Calculations on YCmO4 (space group R-3m) with r2SCAN yield a cell volume per atom of 13 Å³ per atom.

With r2SCAN, we obtain for intermetallic LaNi$_2$Cu (space group R$\bar{3}$m, No. 166) a bare plasma frequency ω$_{pl}$ of 3.32 eV, a root mean square (RMS) electron velocity on the Fermi surface of 3.26 ×10⁵ m/s, an interconnect figure of merit ρλ of 15.6 ×10⁻¹⁶ Ω m², a lowest plasma frequency ω$_p$ of 2.67 eV, a largest principal plasma frequency of 4.34 eV and a product of resistivity and electron mean free path along the most favourable axis of 9.67 ×10⁻¹⁶ Ω m².

With r2SCAN, we obtain for CsCl-type NdCd (remark: metallic, and in good metals electrons carry most of the heat) a K/μ of 2.57, a longitudinal elastic wave velocity (v$_l$) of 3.24 km/s, a v$_t$ of 1.64 km/s, an average sound velocity of 1.84 km/s, a characteristic Debye temperature Θ of 180 K and a minimum lattice thermal conductivity κ$_{min}$ of 0.39 W/m·K.

In experiments on Ba2Nd2Co4O11 (Pmmm), the volume is 12.16 Å³/atom (diffraction). With r2SCAN+U, we obtain for barium neodymium cobalt oxide (Ba$_2$Nd$_2$Co$_4$O$_{11}$) (space group P2/m, No. 10) a cell volume per atom of 13 Å³ per atom.

With r2SCAN+rVV10, we obtain for S4 Sb1 U1 (space group P2/m, No. 10) a NN U–S separation of 2.58 Å and a NN Sb–S separation of 2.72 Å.

With r2SCAN, we obtain for intermetallic MnIr$_4$Al$_5$ (space group P4/mmm, No. 123) a C11 of 390 GPa, a C12 of 102 GPa, a C13 of 142 GPa, a C33 of 245 GPa, a C44 of 139 GPa and a C66 of 130 GPa.

With r2SCAN+rVV10, we obtain for Sc3AlTe6 (space group Cmc21) a DOS effective mass m$_d$* of the conduction band of 1.6 m_e, a N$_c$ at 300 K of 5.3e+19 per cm³, a gap to the next-higher conduction band of 0.01 eV, a hole mass of 0.54 m_e, a hole DOS mass m$_{dh}$ of 0.90 m_e and an effective DOS N$_v$ (T = 300 K) of 2.1e+19 per cm³.

With r2SCAN, we obtain for Br1 Cl3 Na4 O12 (space group R3, No. 146) an energy above the ground-state hull of 125 meV/atom, a cohesion energy of 2.88 eV per atom and a crystal density of 2.74 g/cm^3.

With r2SCAN, we obtain for intermetallic ZnIn$_2$Ga$_3$ (space group Cm, No. 8) a C44 of 25.6 GPa, a C55 of 10.0 GPa, a C66 of 5.5 GPa, a C15 of 2.0 GPa, a C25 of 1.3 GPa and a C35 of 4.1 GPa.

With r2SCAN, we obtain for TaCuAl (space group Amm2) a number of electrons in occupied 5d states per Ta atom of 4.2, an E$_F$-referenced center of mass of the occupied Ta 5d partial DOS of -1.77 eV, a number of electrons in occupied 3d states per Cu atom of 9.7, an E$_F$-referenced center of mass of the occupied Cu 3d partial DOS of -3.51 eV, a number of electrons in occupied 3p states per Al atom of 2.5 and an E$_F$-referenced center of mass of the occupied Al 3p partial DOS of -3.67 eV.

With r2SCAN, we obtain for Ca1 Cu2 Hg1 O6 Ra2 (space group P4/mmm, No. 123) a total magnetic moment per atom of 0.0 μB/atom.

Calculations on PrCuGa3 (space group I4mm) with r2SCAN yield a modulus of rigidity (G) of 50.5 GPa, a Young's modulus E of 128 GPa, a Poisson's ratio ν of 0.26, a crystal density of 7.39 g/cm^3, a bulk modulus of elasticity of 89.8 GPa and a universal anisotropy index A^U of 0.33.

With r2SCAN, we obtain for intermetallic Fe$_3$Al (space group P6$_3$/mmc, No. 194) an interband part of Im ε(ω) at a photon energy of 0.5 eV of 46, an interband part of Im ε(ω) at a photon energy of 0.75 eV of 35, an interband part of Im ε(ω) at a photon energy of 1 eV of 30, an interband part of Im ε(ω) at a photon energy of 1.25 eV of 31, an interband part of Im ε(ω) at a photon energy of 1.5 eV of 30 and an interband part of Im ε(ω) at a photon energy of 2 eV of 24.

With r2SCAN, we obtain for palladium gold germanide (Pd$_6$Au$_5$Ge) (space group Immm, No. 71) an interband part of Im ε(ω) at a photon energy of 0.5 eV of 56, an interband part of Im ε(ω) at a photon energy of 0.75 eV of 34, an interband part of Im ε(ω) at a photon energy of 1 eV of 37, an interband part of Im ε(ω) at a photon energy of 1.25 eV of 34, an interband part of Im ε(ω) at a photon energy of 1.5 eV of 28 and an interband part of Im ε(ω) at a photon energy of 2 eV of 17.

Calculations on bismuth gallium rhodium sulfide (BiGaRh$_2$S$_6$) (space group P2$_1$/m, No. 11) with r2SCAN yield a number of electrons in occupied 4d states per Rh atom of 7.8, an occupied Rh 4d band center relative to the valence band maximum of -2.64 eV, a number of electrons in occupied 3p states per S atom of 4.5 and an occupied S 3p band center relative to the valence band maximum of -3.40 eV.

With r2SCAN, we obtain for intermetallic Sc$_7$Mg$_2$ (space group P$\bar{3}$1m, No. 162) a bulk resistivity times mean free path along the axis where the product is largest of 42.2 ×10⁻¹⁶ Ω m² and a spin polarization of the current of -10 %.

With r2SCAN, we obtain for yttrium iridium germanide (Y$_3$Ir$_2$Ge$_4$) (space group C2/m, No. 12) an Y-4d N(E$_F$) per eV per Y atom of 0.23, an Ir-5d N(E$_F$) per eV per Ir atom of 0.31, a Ge-4s N(E$_F$) per eV per Ge atom of 0.014 and a Ge-4p N(E$_F$) per eV per Ge atom of 0.18.

With r2SCAN, we obtain for hafnium titanium aluminum carbide (HfTi$_2$AlC) (space group P4/mmm, No. 123) a 400–700 nm absorption cross section per volume of a sphere in water in the small-particle limit of 9.7 μm²/μm³ and a 700–1350 nm absorption cross section per volume of a sphere in water in the small-particle limit of 5.1 μm²/μm³.

Calculations on LaGaGe2 (space group P4/mmm) with r2SCAN yield a cell volume per atom of 22 Å³ per atom.

Calculations on C$_{11}$H$_{13}$ClF$_3$N$_3$O$_4$S$_3$ (space group Cc, No. 9) with r2SCAN+rVV10 yield a number of electrons in occupied 2p states per N atom of 3.8, an occupied N 2p band center relative to the valence band maximum of -5.21 eV, a number of electrons in occupied 3p states per S atom of 2.4, an occupied S 3p band center relative to the valence band maximum of -4.80 eV, a number of electrons in occupied 3p states per Cl atom of 5.1 and an occupied Cl 3p band center relative to the valence band maximum of -3.59 eV.

Calculations on CuNiRhS4 (space group Imma) with r2SCAN yield an incompressibility of 116 GPa.

Calculations on KIn2CrF6 (space group Pnnm) with HSE06 yield a calculated minimum direct energy gap of 3.70 eV.

Calculations on thallium nickel fluoride (Tl$_2$Ni$_3$F$_8$) (space group C2/m, No. 12) with r2SCAN+U yield a number of electrons in occupied 6s states per Tl atom of 1.9, an occupied Tl 6s band center relative to the valence band maximum of -2.10 eV, a number of electrons in occupied 6p states per Tl atom of 0.4, an occupied Tl 6p band center relative to the valence band maximum of -3.03 eV, a number of electrons in occupied 3d states per Ni atom of 8.1 and an occupied Ni 3d band center relative to the valence band maximum of -2.12 eV.

With r2SCAN, we obtain for barium magnesium zinc sulfide (BaMgZnS$_3$) (space group Cmcm, No. 63) a C44 of 12.8 GPa, a C55 of 34.8 GPa and a C66 of 37.7 GPa.

With r2SCAN+U, we obtain for B1 F1 Mn2 O3 (space group Pnma, No. 62) a hydrostatic pressure coefficient of the energy gap of 2.0 meV/GPa, a calculated band gap volume deformation potential of -0.23 eV, a calculated dE_g^dir/d ln V of -0.23 eV, a logarithmic volume derivative of the magnetic moment of 0.07 and a bulk modulus of elasticity of 116 GPa.

Calculations on NdP (space group Fm-3m) with r2SCAN yield a bare plasma frequency ω$_{pl}$ of 1.82 eV, a root mean square (RMS) electron velocity on the Fermi surface of 6.29 ×10⁵ m/s and an interconnect figure of merit ρλ of 97.5 ×10⁻¹⁶ Ω m².

Calculations on LiCm$_2$IrO$_6$ (space group P2$_1$/c, No. 14) with r2SCAN yield a per-atom curium 6d orbital population (occupied states) of 1.2, a Cm 6d band centre vs. E$_F$ (occupied states) of -4.37 eV, a per-atom curium 5f orbital population (occupied states) of 7.1, a Cm 5f band centre vs. E$_F$ (occupied states) of -1.90 eV, a number of electrons in occupied 5d states per Ir atom of 6.4 and an E$_F$-referenced center of mass of the occupied Ir 5d partial DOS of -4.62 eV.

With r2SCAN, we obtain for intermetallic Sc$_4$MgPd$_2$Zn (space group R$\bar{3}$m, No. 166) a number of electrons in occupied 3d states per Sc atom of 1.9, an E$_F$-referenced center of mass of the occupied Sc 3d partial DOS of -1.78 eV, a number of electrons in occupied 4d states per Pd atom of 9.3, an E$_F$-referenced center of mass of the occupied Pd 4d partial DOS of -3.54 eV, a number of electrons in occupied 3d states per Zn atom of 9.9 and an E$_F$-referenced center of mass of the occupied Zn 3d partial DOS of -7.43 eV.

With r2SCAN, we obtain for iridium palladium germanide (Ir$_3$PdGe$_4$) (space group Pm, No. 6) a mean Bader basin volume V$_{Bader}$ of Ir of 18.7 Å^3, a mean Bader basin volume V$_{Bader}$ of Pd of 16.6 Å^3 and a mean Bader basin volume V$_{Bader}$ of Ge of 13.3 Å^3.

Calculations on As2 C1 Y6 (space group P2$_1$/c, No. 14) with r2SCAN yield a density of states at the Fermi energy of 0.41 per eV per atom.

With r2SCAN+U, we obtain for cesium gallium vanadium fluoride (Cs$_2$GaVF$_6$) (space group R$\bar{3}$m, No. 166) a total magnetic moment per atom of 0.2 μB/atom.

Calculations on intermetallic Sr$_3$Pd$_2$Pt$_7$ (space group R$\bar{3}$m, No. 166) with r2SCAN yield a bulk resistivity times mean free path along the axis where the product is largest of 61.8 ×10⁻¹⁶ Ω m².